Simulation summary

AgBr$_{3}$ in R$\bar{3}$m, rhombohedral by DFT-HSE06 => mean atomic volume 33 Å³/atom
PtSeTe in P63mc by rev-vdW-DF2 => mean atomic volume 23 Å³/atom
LaFCl2 in P63/mmc by r²SCAN+D3(BJ) => mean atomic volume 24 Å³/atom
NiAs-type BaO by G0W0+BSE => reflectance R at λ = 589 nm 14.23 %, index of refraction at 589 nm 2.211 [expt.: BaO (Fm-3m): refractive index = 1.98 (at 589 nm, made by fusion)]
Pb$_{5}$Mg$_{2}$Se$_{2}$Te$_{5}$ in R3m, rhombohedral, ε$_{biax}$ = +0.5% in the (0001) plane by GFN1-xTB (tight binding) => elastic strain energy 0.322 meV per atom, mean in-plane normal stress in the tension-positive convention 0.385 GPa
murdochite-type Mg$_{6}$MnO$_{8}$, ε_[001] = -0.5%, uniaxial by DFT-PBEsol (remark: doubtful: the differences between the cells may be largely numerical noise or rounding) => orbital moment of the most magnetic element -0.016 μB
CaNi$_{2}$Al in P4/mmm, tetragonal by DFT-r2SCAN => calculated band gap E$_{g}$ 0.0 eV
Kr in Im$\bar{3}$m, cubic by evGW@r²SCAN => calculated band gap E$_{g}$ 12.6 eV [expt.: Kr (solid): band gap = 11.6 eV (ionization to conduction band bottom)]
CH$_{4}$N$_{2}$Se in P2$_{1}$2$_{1}$2, orthorhombic by HSE06+D3 => calculated band gap E$_{g}$ 4.0 eV
GdY3Cu2O8 in Amm2, -1% uniaxial strain along [010] by CHGNet 0.3.0 (machine-learned potential) => elastic strain energy 1.034 meV per atom, uniaxial stress (tension positive) -2.620 GPa
Pt2ZnGa2 in P-3m1 by TM => ΔE$_{f}$ -0.5 eV/atom
AlGa$_{3}$O$_{6}$ in R3, rhombohedral, ε$_{biax}$ = +1% in the (0001) plane by HSE06@PBE => calculated minimum direct energy gap 5.042 eV [expt.: Al0.5Ga1.5O3 (alloy, monoclinic beta, C2/m): band gap = 5.15 eV (film, XPS energy loss onset)]
MoTaNb$_{2}$W$_{4}$ in C2/m, monoclinic by AM05 => calculated band gap E$_{g}$ 0.0 eV
BaIrGeO6 in P312, +2% biaxial strain in the (0001) plane by DFT-r2SCAN => mean atomic volume 15 Å³/atom
Fe7Sn in I4/mmm by DFT-PBEsol => net spin moment 2.0 μB per atom
C$_{10}$H$_{15}$N$_{3}$O$_{8}$ in P1, triclinic, at 4 GPa by HSE06+D3 => mean atomic volume 7 Å³/atom [expt.: C10H15N3O8 (P1) at ambient pressure: volume = 8.78 Å³/atom (291 K, diffraction)]